Calculated properties

## WTe₂ (space group P-6m2)
r²SCAN+rVV10 results
volume per atom: 28.3 A^3/atom

## LiZrRhPb (space group F-43m)
PET-MAD-S 1.6 (machine-learned potential) results
volume per atom: 17.5 A^3/atom

## ZrSnO4 (space group Cmmm), at 2 GPa
rSCAN results
volume per atom: 12.4 A^3/atom

## SrMg2La (space group P4/mmm)
LDA results
volume per atom: 31.0 A^3/atom

## BaSr2Tl3S3Cl3 (space group Cm), +2% biaxial strain in the (001) plane
PBEsol results
volume per atom: 31.5 A^3/atom

## LaHfRh2 (space group P4/mmm)
HISS results
volume per atom: 19.7 A^3/atom

## Cs2ThI2Br4 (space group C2/m)
PET-OMat-S (machine-learned potential) results
volume per atom: 45.9 A^3/atom

## NbCo₂Sn (space group Fm-3m)
PBEsol results
volume per atom: 14.1 A^3/atom
lab value: volume 14.56 Å³/atom (diffraction)

## Li₃Ag₂AuF₆ (space group C2/m)
r²SCAN+D3(BJ)-ATM results
volume per atom: 11.7 A^3/atom

## zincblende Si₀.₅Ge₀.₅, uniaxial strain ε = +1.5% along [110]
r²SCAN results
volume per atom: 21.5 A^3/atom

## SnS₂ (space group R-3m)
r²SCAN+rVV10 results
volume per atom: 23.3 A^3/atom

## Cr₂InB₂ (space group Cmmm), uniaxial strain ε = +1.5% along [010]
HSE06 results
volume per atom: 10.6 A^3/atom

## Fr₂Tl₂I₃Br (space group Pm), uniaxial strain ε = +1% along [001]
HSE06 results
volume per atom: 51.4 A^3/atom

## Y₂PdAg (space group Fm-3m)
WC results
volume per atom: 21.8 A^3/atom

## Pb2CdSSe2 (space group I4mm)
PBEsol results
volume per atom: 25.6 A^3/atom

## HfNbSn (space group I4/mmm)
PBEsol results
volume per atom: 20.4 A^3/atom

## AgInSnTe₄ (space group I-4)
r²SCAN results
volume per atom: 35.2 A^3/atom

## ZnSe
AFQMC results
volume per atom: 22.7 A^3/atom
lab value: volume 22.55 Å³/atom (diffraction)

## La2NiSb (space group Amm2)
r²SCAN+rVV10 results
volume per atom: 27.3 A^3/atom

## BN (space group F-43m), +3.6% uniaxial strain along [001]
AM05 results
volume per atom: 6.0 A^3/atom
lab value: unstrained BN (F-43m): volume 5.91 Å³/atom (diffraction)

## Y₂AuO₂ (space group I4/mmm)
optB88-vdW results
volume per atom: 17.8 A^3/atom

## Mg4Hg3S6Se (space group R3m), at 1 GPa
r²SCAN+rVV10 results
volume per atom: 23.9 A^3/atom

## Be₂CdZnS₄ (space group P3m1)
MACE-MPA-0 (machine-learned potential) results
volume per atom: 18.6 A^3/atom

## AgCu₂GaS₄ (space group I-42m)
PBEsol results
volume per atom: 18.8 A^3/atom